Calculated properties

* Ge2InGaTe5 (No. 160): LDA lowest optical-branch frequency at the BZ center (negative for an imaginary mode) 27.53 1/cm
* tin monoxide (SnO) (No. 31): PET-MAD-S 1.6+D3(BJ) (machine-learned potential) atomic volume 19 Å³/atom [measured: SnO (P4/nmm): volume = 17.48 Å³/atom (diffraction)]
* α-quartz-type gallium arsenate, +2% biaxial (0001) strain at constant perpendicular cell length: PBE mean NN distance 1.742 Å, shortest O–X distance (X in the first shell) 1.717 Å, maximum first-shell bond length around oxygen 1.863 Å
* TaMo3S6Se2 (Imm2), -2% uniaxial strain along [100]: GFN1-xTB (tight binding) near-Fermi-level density of states (DOS, window half-width ≈ 0.4 eV) 0.356 states/eV per atom
* mercury telluride (HgTe) (No. 216): PBE G_VRH 12.50 GPa, Young's modulus (Voigt–Reuss–Hill average) 33.45 GPa, c11 43.81 GPa, c12 29.86 GPa, c44 18.46 GPa, Hill-averaged Poisson ratio 0.338 [measured: shear modulus = 14.7 GPa, Young's modulus = 39.4 GPa (290 K, Hill average from single-crystal stiffnesses), C11 = 54.1 GPa (300 K), C12 = 36.6 GPa (zinc blende, 300 K), C44 = 21.1 GPa (single crystal), Poisson's ratio = 0.344 (isotropic average of measured elastic constants)]
* Mo3VS8 (Imm2), +1.5% uniaxial strain along [001]: r2SCAN+rVV10 near-Fermi-level density of states (DOS, window half-width ≈ 0.4 eV) 0.228 states/eV per atom
* ordered CuIn0.5Al0.5O2 (No. 44), (100) plane strained biaxially by +0.5%: LDA+U calculated energy gap 1.0 eV
* CuInSSe (I212121), -4.5% biaxial strain in the (001) plane: LDA maximum first-shell bond length around selenium 2.555 Å, strain along the (001) plane normal 5.964 %
* beta-quartz silica, (0001) plane strained biaxially by +3%: HSE06@PBE calculated energy gap 7.2 eV [measured: unstrained SiO2 (amorphous, fused silica): band gap = 9.0 eV (298 K)]
* Pd2InP (Pmn21): PET-OMAD-S (machine-learned potential) G_VRH 39.35 GPa, Young's modulus (Voigt–Reuss–Hill average) 107.3 GPa, Hill-averaged Poisson ratio 0.363, polycrystalline longitudinal sound velocity 4.488 km s⁻¹, speed of sound (shear waves, polycrystal) 2.083 km s⁻¹, θD^el 274.8 K
* Zr8Mo4CN3 (No. 164), P = 16 GPa: r²SCAN atomic volume 15 Å³/atom
* ordered ZrGe0.5Si0.5O4 (No. 115), (100) plane strained biaxially by +1.5%: LDA calculated energy gap 4.9 eV